DFT results

Compound; Symmetry; System; Functional; V/N [Å³ per atom]; lab value
AuSi (gold silicide); Immm, No. 71; -; AM05; 17.3; -
V2Al; Cmcm; +3% biaxial strain in the (010) plane; PBEsol; 13.9; -
Al2NP; R3m, No. 160; under 7.5 GPa; PBEsol; 14.1; -
BaPdPt2O6; Cmmm; -; r2SCAN+rVV10; 12.8; -
ZrTi2Ag3Zn3In3; Cmm2, No. 35; -; r2SCAN; 17.8; -
AgInSiS4; I-4, No. 82; -; PET-OMat-S (machine-learned potential); 23.4; -
Ta3NbAs4O4; P1, No. 1; -; PBEsol; 15.3; -
YAgSe2; Pmm2; -; PBEsol; 22.6; -
BaCd2F6 (barium cadmium fluoride); Immm, No. 71; -; optB88-vdW; 15.6; -
Pb4SeS2Te; Cmmm, No. 65; -; r2SCAN; 29.5; -
Pd4Au4Ge (palladium gold germanide); I4/mmm, No. 139; -; PBEsol; 15.8; -
Cd2Ge2AsP3; C2; +1% uniaxial strain along [100]; vdW-DF-cx; 23.5; -
InPt2Te3; P-3m1; -; PET-MAD-S 1.6 (machine-learned potential); 24.8; -
Ba3Sc2WO9; P-3m1; -; r2SCAN; 14.0; -
AgNi7; P4/mmm; -; PBEsol; 11.2; -
Sr2Sb2O2S3; C2/m, No. 12; (001) biaxial strain, ε = -1.2%; PBEsol+D3; 20.5; -
Zr-Pb compound ZrPb2; Cmcm, No. 63; -; SOGGA; 24.3; -
CdGa4P4Se; R3m, No. 160; -; PBEsol; 21.4; -
BaSrPb4Te6 (barium strontium lead telluride); C2/m, No. 12; -; PBEsol; 35.4; -
CoB (cobalt boride); P63/mmc, No. 194; -; LDA; 7.8; CoB (Pnma): volume = 7.86 Å³/atom (diffraction)
ε-InSe; -; +2.4% uniaxial deformation along [0001]; LDA; 28.0; -
2H-NbS2; P63/mmc, No. 194; -; r2SCAN+D3(BJ); 19.2; -
MgCd2ZnSe4; P-42m; -; r2SCAN; 26.6; -
NbS2F2; P-1, No. 2; -; rVV10; 17.0; -